formula	space group	system	method	result	measured
thorium brannerite (ThTi2O6)	-	[001] axis strained uniaxially by +1%	r2SCAN	lattice constant a 9.862 Å; lattice constant b 3.811 Å; lattice constant c 7.120 Å; density 6.033 g/cm³; mean distance to the nearest neighbour 1.940 Å; shortest distance from Th to its first shell of neighbours 2.331 Å	ThTi2O6 (C2/m): a = 9.822, b = 3.824, c = 7.036 Å (on the paper's own axes); unstrained ThTi2O6 (β, brannerite, C2/m): density 6.08 g/cm³ (single crystal, from lattice constants, X-ray)
orthorhombic silicon dioxide	C2221, orthorhombic	[001] axis strained uniaxially by +3%	r2SCAN	lattice constant a 5.001 Å; lattice constant b 8.759 Å; lattice constant c 8.453 Å; density 2.156 g/cm³; mean distance to the nearest neighbour 1.609 Å; shortest distance from O to its first shell of neighbours 1.606 Å	SiO2 (C2221): a = 5.034, b = 8.755, c = 8.212 Å (diffraction, on the paper's own axes); unstrained SiO2 (α-tridymite, C2221): density 2.26 g/cm³ (natural mineral)
NbN	Fm-3m	at 9 GPa	PBEsol	lattice constant a 4.345 Å; density 8.660 g/cm³; mean distance to the nearest neighbour 2.172 Å; mean distance from the Nb site to its 6 nearest neighbours 2.172 Å	NbN (B1 (NaCl), Fm-3m) at ambient pressure: density 8.43 g/cm³; NbN (NaCl type, Fm-3m) at ambient pressure: a = 4.37 Å
vacancy-ordered double perovskite Rb2SnBr6	Fm-3m	-	PBE	lattice constant a 11.00 Å; density 3.839 g/cm³; mean distance to the nearest neighbour 2.926 Å; shortest distance from Br to its first shell of neighbours 2.651 Å; longest distance from Br to its first shell of neighbours 2.651 Å	a = 10.6 Å (J1_1 (K2PtCl6 type), diffraction)
WC-type tantalum mononitride	-	[1-100] axis strained uniaxially by +2.4%	PBEsol	lattice constant a 2.975 Å; lattice constant c 2.864 Å; density 14.98 g/cm³; mean distance to the nearest neighbour 2.218 Å; shortest distance from Ta to its first shell of neighbours 2.218 Å; longest distance from Ta to its first shell of neighbours 2.243 Å	unstrained TaN (P-6m2): a = 2.94, c = 2.89 Å (single crystal, single-crystal XRD); unstrained TaN (phase not stated): density 13.7 g/cm³
FeCo2NiB4	Pm	+1% biaxial strain in the (010) plane	LDA	lattice constant a 3.908 Å; lattice constant b 3.000 Å; lattice constant c 5.107 Å; density 7.646 g/cm³; mean distance to the nearest neighbour 1.936 Å; shortest distance from Co to its first shell of neighbours 2.034 Å	-
rhombohedral VAlO3	R32, rhombohedral	[11-20] axis strained uniaxially by +1%	PBEsol	lattice constant a 4.917 Å; lattice constant c 13.16 Å; density 4.522 g/cm³; mean distance to the nearest neighbour 1.915 Å; shortest distance from V to its first shell of neighbours 1.955 Å; longest distance from V to its first shell of neighbours 2.066 Å	-
orthorhombic Sr4Mn6SO16	Fmm2, orthorhombic	-	PBE+U	lattice constant a 13.42 Å; lattice constant b 13.46 Å; lattice constant c 9.525 Å	-